* ordered Ga0.5In0.5N in Pmn21, Pm site ordering, fraction of unlike pairs = 50%: DFT-LDA atomic volume 13.0 Å3/atom
* ordered InTe0.125S0.125Se0.75 in R3m, (0001) in-plane biaxial strain of -2%: PET-OMat-S+D3(BJ) (machine-learned potential) atomic volume 29.0 Å3/atom
* kalsilite (KAlSiO4) in P63: SCAN atomic volume 14.3 Å3/atom [experiment: volume 14.32 Å³/atom (diffraction)]
* CePdGa6 in P4/mmm: DFT (PBE) atomic volume 19.2 Å3/atom
* ordered InSb0.5As0.5 in P-4m2, P = 4 GPa: PET-OMat-S (machine-learned potential) atomic volume 30.5 Å3/atom
* AlB4N3As2 in Cm: PET-OMAD-S+D3(BJ) (machine-learned potential) atomic volume 12.5 Å3/atom
* MoFeAl6 in C2/m: DFT-LDA atomic volume 13.6 Å3/atom
* CdZnSn2O6 in R3, -0.5% biaxial strain in the (0001) plane: DFT (PBE) atomic volume 12.7 Å3/atom
* La3MnNi3 in Cmcm: DFT (PBE) atomic volume 21.2 Å3/atom
* Sn3S2Se4 in C2/m, C2/m site ordering, fraction of unlike pairs = 56%: PBE+D3(BJ) atomic volume 24.6 Å3/atom
* Nb3TaC3Si in P3m1: r2SCAN meta-GGA atomic volume 12.5 Å3/atom
* LaScO3 in R-3c: DFT-LDA atomic volume 12.7 Å3/atom [experiment: LaScO3 (Pnma): volume 13.31 Å³/atom (diffraction)]
* simple cubic Bi: rSCAN atomic volume 34.7 Å3/atom [experiment: Bi (R-3m): volume 35.38 Å³/atom (diffraction)]
* Co3Pt2Ni3 in P-4m2, (001) in-plane biaxial strain of -1.6%: SevenNet-l3i5 (machine-learned potential) atomic volume 11.9 Å3/atom
* CeLaSb2Te2 in P4mm: DFT (PBEsol) atomic volume 29.0 Å3/atom
* HfNbCN in P4/mmm: PBE+rVV10L atomic volume 11.5 Å3/atom